compound  space group  system  method  remark  result  measured
tetragonal ordered Hg$_{0.8}$Zn$_{0.2}$S  I$\bar{4}$m2, tetragonal  -0.5% uniaxial strain along [100]  DFT (PBEsol)  -  cell volume per atom 24.0 Å^3/atom  -
KLi2As  Pmmn  -  RS-DDH  -  theoretical band gap E$_{g}$ 1.68 eV  -
trigonal lutetium scandium indium nitride (LuSc$_{3}$In$_{2}$N$_{6}$)  P3m1, trigonal  -  DFT (PBEsol)  -  theoretical band gap E$_{g}$ 0.38 eV  -
orthorhombic Nb-Ni compound Nb$_{5}$Ni  Cmmm, orthorhombic  +1% biaxial strain in the (001) plane  MACE-MPA-0 (machine-learned potential)  -  E$_{strained}$ − E$_{unstrained}$ 2.353 meV/atom; direction-averaged in-plane stress σ$_{ip}$ (positive for tension) 2.196 GPa  -
cubic calcium indium nitride (Ca$_{3}$InN)  Pm$\bar{3}$m, cubic  -  rev-vdW-DF2  without LO-TO splitting  maximum zone-center phonon frequency (no LO-TO splitting) 281 cm^-1  -
tetragonal TiRb$_{2}$Cl$_{4}$Br$_{2}$  I4/mmm, tetragonal  -  PET-OMat-S+D3(BJ) (machine-learned potential)  without LO-TO splitting  maximum zone-center phonon frequency (no LO-TO splitting) 325 cm^-1  -
ZrPt3Si2  P6/mmm  -  r2SCAN meta-GGA  -  lowest zone-center optical phonon frequency (negative if imaginary) -72.66 cm^-1  -
tetragonal potassium cadmium hydride (K$_{3}$CdH$_{5}$)  I4/mcm, tetragonal  -  mBEEF  -  cell volume per atom 19.8 Å^3/atom  -
4H-SiC  -  -1% biaxial strain in the (11-20) plane  HSE06 hybrid DFT  -  theoretical minimum direct energy gap 4.408 eV  unstrained SiC (cubic, F-43m): smallest direct gap = 6.0 eV (300 K)
delta-AuSn  P63/mmc  +1% uniaxial strain along [1-100]  SevenNet-l3i5 (machine-learned potential)  -  cell volume per atom 23.9 Å^3/atom  unstrained AuSn (P63/mmc): volume = 22.35 Å³/atom (diffraction)
MgSi2O5  Cmcm  -  PET-MAD-S 1.6 (machine-learned potential)  -  cell volume per atom 9.5 Å^3/atom  -
monoclinic ordered LiAl$_{0.5}$Ga$_{0.5}$I$_{4}$  C2, monoclinic  +1.5% uniaxial strain along [001], other dimensions held  HSE06 hybrid DFT  -  theoretical band gap E$_{g}$ 3.83 eV  -
orthorhombic ordered Zn$_{0.25}$Cd$_{0.75}$S$_{0.5}$Te$_{0.5}$  Fmm2, orthorhombic  -  HLE16  -  theoretical band gap E$_{g}$ 1.67 eV  -
monoclinic AgYCaSrSe$_{4}$  P2/m, monoclinic  -0.8% biaxial strain in the (001) plane  HSE06 hybrid DFT  -  theoretical minimum direct energy gap 2.199 eV  -
monoclinic SiO$_{2}$  P2$_{1}$/c, monoclinic  -2.4% biaxial strain in the (001) plane, other dimensions held  HISS  -  theoretical minimum direct energy gap 8.716 eV  unstrained SiO2 (P42/mnm): optical gap = 8.75 eV (single crystal, 290 K, optical absorption threshold)
orthorhombic AlSbO$_{4}$  Cmmm, orthorhombic  -  r2SCAN meta-GGA  -  D$_{calc}$ 5.782 g cm⁻³; average nearest-neighbor distance 1.926 angstrom; a-axis lattice constant 6.286 angstrom; b lattice parameter 6.446 angstrom; cell length c 3.016 angstrom; average nearest-neighbor distance at the 6-coordinate Sb site 1.979 angstrom  -